Calculated properties

PBE run on tetragonal Fe3Ni2 [#123] (remark: doubtful) finished: energy of formation = -0.03 eV/atom
PBEsol run on Mn5C2 [C2/c], -3% biaxial strain in the (001) plane finished: theoretical band gap = 0.00 eV
PBEsol run on rhombohedral GeSb2Se2Te2 [#166] finished: volume = 26.3 Å³/atom
r2SCAN run on monoclinic NaLaZrTiO6 [#10] finished: volume = 12.6 Å³/atom
PBEsol run on B-Ta2O5 [#15] (remark: doubtful: it includes the strain energy of another functional's geometry) finished: energy of formation = -2.85 eV/atom; vs experimental value: Ta2O5 (β): formation enthalpy = -489 kcal/mol (powder, 298.15 K, combustion bomb calorimetry)
SCAN run on HfTaNb2N4 [P2/m], at 10 GPa finished: density of states within about 0.2 eV of the Fermi level = 0.359 states/eV per atom
PBEsol run on orthorhombic YRu2RhSi2 [#65], +1.12% shear, axes [100] and [001] finished: mean distance to the nearest neighbour = 2.516 Å, shortest distance from Si to its first shell of neighbours = 2.386 Å, longest distance from Si to its first shell of neighbours = 2.413 Å
PBEsol run on WZ AlAs (remark: without LO-TO splitting) finished: top optical phonon = 357 cm-1; vs experimental value: AlAs (zinc blende, F-43m): highest zone-centre phonon = 363 cm⁻¹ (Raman)
MACE-MPA-0+D3(BJ) (machine-learned potential) run on trigonal SnSi4C5 [#156] finished: volume = 11.4 Å³/atom
PBE+U run on orthorhombic NiMoO3F2 [#63] finished: net moment = 0.00 μB/atom
MEAM (force field) run on body-centered cubic Mg finished: shear modulus (Hill average) = 18.68 GPa, Young's modulus (Hill average) = 48.06 GPa, elastic constant C11 = 46.78 GPa, elastic constant C12 = 32.86 GPa, elastic constant C44 = 35.25 GPa; vs experimental value: Mg (P63/mmc): shear modulus = 17 GPa (approximate engineering value), Young's modulus = 44.1 GPa (293 K, 99+% purity)
PBE run on monoclinic Na2CO3 [#12], +2% (010) biaxial strain finished: lattice constant a = 9.138 Å, lattice constant b = 5.284 Å, lattice constant c = 6.266 Å, density = 2.380 g/cm³, mean distance to the nearest neighbour = 1.696 Å, shortest distance from C to its first shell of neighbours = 1.301 Å; vs experimental value: Na2CO3 (C2/m): a = 8.905, b = 5.237, c = 6.045 Å (on the paper's own axes); unstrained Na2CO3 (C2/m): density = 2.53 g/cm³ (293 to 298 K)
r2SCAN run on tetragonal ZrO2 [#137], pressure: 6 GPa finished: lowest optical phonon at the zone centre (negative if imaginary) = 138.3 cm⁻¹, mean electronic relative permittivity = 5.104, long-wavelength refractive index (mean over directions) = 2.259, birefringence (extraordinary less ordinary index) = -0.109; vs experimental value: ZrO2 (baddeleyite, P21/c) at ambient pressure: size of the birefringence = 0.07 (single crystal, at 589 nm); ZrO2 (tetragonal, P42/nmc): refractive index = 2.05 (film, visible region, approximate); ZrO2 (tetragonal, P42/nmc) at ambient pressure: electronic permittivity = 4.9 (orientation average)
PBEsol run on tetragonal HfSi4C3Ge2 [#119] finished: density = 5.257 g/cm³, mean distance to the nearest neighbour = 2.036 Å, lattice constant a = 3.386 Å, lattice constant c = 26.01 Å, mean distance from the Hf site to its 4 nearest neighbours = 2.152 Å
rev-vdW-DF2 run on tetragonal GaAlP2 [#115] finished: volume = 20.8 Å³/atom
PBE run on trigonal Ti3CN2 [#164] finished: density of states within about 0.2 eV of the Fermi level = 0.394 states/eV per atom
PBEsol run on monoclinic Li3Co2NiO6 [#12], -0.8% (001) biaxial strain finished: longest distance from Li to its first shell of neighbours = 2.172 Å, strain normal to the (001) plane = 0.663 %
PET-OMat-S (machine-learned potential) run on orthorhombic Ni2InSb [#31] (remark: without LO-TO splitting) finished: top optical phonon = 222 cm-1
r2SCAN run on hexagonal Ti2GaP3 [#187] (remark: doubtful) finished: density of states within about 0.2 eV of the Fermi level = 0.405 states/eV per atom
r2SCAN+rVV10 run on B11 ZrAg, -1.5% (100) biaxial strain finished: density of states within about 0.2 eV of the Fermi level = 0.541 states/eV per atom, mean Fermi velocity = 4.976 10⁵ m/s
GFN1-xTB (tight binding) run on AlB5As6 [Pm], +1% biaxial strain in the (100) plane finished: energy relative to the unstrained cell = 2.633 meV/atom, mean in-plane stress, positive in tension = 2.885 GPa
r2SCAN+rVV10 run on WMo3Se2Te6 [Imm2], +2.25% shear strain between [001] and [100] (remark: doubtful: the k-points may have missed a band edge, or a crossing of bands) finished: theoretical band gap = 0.76 eV
PBEsol run on tetragonal SrPtGe3 [#107] finished: volume = 20.3 Å³/atom
PBE run on orthorhombic Ti2TaNbRu4 [#47] finished: lowest optical phonon at the zone centre (negative if imaginary) = 105.4 cm⁻¹